Simulation summary

compound & symmetry & case & experimental value & method & remark & calculated band gap [eV] \\
\hline
SrAgO2 & C2/m & -1.2% uniaxial strain along [001] & - & PBEsol & - & 0.67 \\
Cd3SnS4 & P4/mmm & on the lattice of Pb3SnS4 & - & HSE06 & - & 0.00 \\
Sr5SSe4 & I4/mmm & at 4 GPa & - & DD-r2SCANH & - & 3.67 \\
In2Ga2S3Te & Cm & - & - & HSE06+D3(BJ) & - & 1.57 \\
Li3VTe4 (lithium vanadium telluride) & P-43m, cubic & - & - & PBEsol+DMFT & - & 0.85 \\
intermetallic PtCd5 & P-62m, hexagonal & - & - & r²SCAN & - & 0.00 \\
CaVO2H & P4/mmm & - & - & r²SCAN & not the ground state; doubtful & 0.00 \\
ordered Ba0.5Sr0.5Al1.5Ga0.5O4 & P3, trigonal & - & - & GW (G0W0@r2SCAN) & - & 6.50 \\
high-pressure delta-V2O5 & - & strained +1.5% in shear between [001] and [010] & unstrained V2O5 (Pmmn): optical gap 2.31 eV (powder, diffuse reflectance) & DD-PBE0 & - & 2.36 \\
Mg2SnO4 (magnesium tin oxide) & Pbam, orthorhombic & - & - & HSE06 & - & 4.70 \\
ScYO3 (scandium yttrium oxide) & P21/m, monoclinic & - & ScYO3 (phase not stated): band gap 5.8 eV (film, co-sputtered on Ge) & B3LYP & - & 5.26 \\
CsZn4BiAs2 & P4/mmm & at 1 GPa & - & r²SCAN & - & 0.00 \\
zircon-type TiSiO4 & - & - & - & evGW0@r2SCAN & - & 5.09 \\
ordered Zn0.5Cd0.5S0.5Se0.5 & Cm, monoclinic & biaxially strained by -1% in the (001) plane & Zn0.5Cd0.5S0.5Se0.5 (wurtzite, P63mc): band gap 2.43 eV (film, 300 K, optical transmission) & TASK & - & 2.61 \\
Li2O & Fm-3m & - & band gap 8.0 eV (single crystal) & HSE06 & - & 6.65 \\
K2MgGeSe4 & I-42m, tetragonal & +3.6% biaxial strain in (110), no Poisson relaxation & - & r2SCAN+D3(BJ) & - & 2.34 \\
CsICl6 & R-3m, rhombohedral & - & - & HSE06 & - & 2.87 \\
intermetallic Nb2Ni & P63/mmc, hexagonal & - & - & HSE06 & - & 0.00 \\
Ga3AlNAs3 & Pm, monoclinic & - & - & r²SCAN & - & 0.00 \\
InNbO4 & Pnc2 & -2.4% biaxial strain in the (001) plane & - & rMS-RPBEl & - & 3.73 \\
intermetallic MoPd6Al & P4/mmm, tetragonal & - & - & r²SCAN & - & 0.00 \\
LiO2Cl & Cmcm, orthorhombic & at p = 1 GPa & - & DD-r2SCANH & - & 6.88 \\
AuCu2Sn & Amm2 & - & - & HSE06 & - & 0.00 \\
ordered GeS0.2Se0.4Te0.4 & R3m, rhombohedral & - & - & HSE06 & - & 0.43 \\
MgSnAsP & I212121 & on the lattice of MgGeAsP & - & r2SCAN+D3(BJ) & - & 1.39 \\
BaTa2As2O11 & R-3m, rhombohedral & biaxially strained by +1.2% in the (11-20) plane & - & LDA & - & 2.56 \\
K2NaIrH6 (potassium sodium iridium hydride) & Fm-3m, cubic & - & - & HSE06 & - & 3.89 \\
IrF3 (iridium fluoride) & R-3c, rhombohedral & - & - & DD-r2SCANH & - & 3.15 \\
Heusler FeCo2Ge & Fm-3m, cubic & +1.6% strain applied along the [111] axis & - & HISS & - & 0.00 \\
V6Mo3MnCr2 & Cmmm & - & - & vdW-DF2 & - & 0.00 \\
intermetallic Ni3CuPt2 & C2/m, monoclinic & - & - & PBEsol & - & 0.00 \\
SiBr4 & I-42m, tetragonal & at p = 4 GPa & - & LDA & - & 3.20 \\